DFT results

Ti5VCrBi (Pmm2, No. 25) | DFT-r2SCAN | bulk modulus 98 GPa
MgScAlSe4 (Imma, No. 74) | DFT-r2SCAN | bulk modulus 69 GPa
Zr2Ta2Os3Zn (R-3m) | DFT-r2SCAN | bulk modulus 190 GPa
Ge3MoO9 (P1, No. 1) | DFT-r2SCAN | bulk modulus 76 GPa
V3Re4Mn (Im-3m, No. 229) | DFT-r2SCAN | bulk modulus 285 GPa
CaTi2O4 (Pnma, No. 62) | r2SCAN+U | bulk modulus 171 GPa
LaCrO3 (Pnma) | r2SCAN+U | bulk modulus 185 GPa [experiment: bulk modulus 188 GPa (high-pressure neutron powder diffraction at room temperature)]
Na-ordered P2-NaCo2O4 (Pmmn) | r2SCAN+U | bulk modulus 100 GPa
Mn2Pd (Cmcm, No. 63) | DFT-r2SCAN | bulk modulus 111 GPa
LaFeSiH (Pnma) | DFT-r2SCAN | bulk modulus 79 GPa
BaMnFeS4 (C2/m, No. 12) | DFT-r2SCAN | bulk modulus 38 GPa
Nd2MgSnO6 (P2_1/c, No. 14) | DFT-r2SCAN | bulk modulus 157 GPa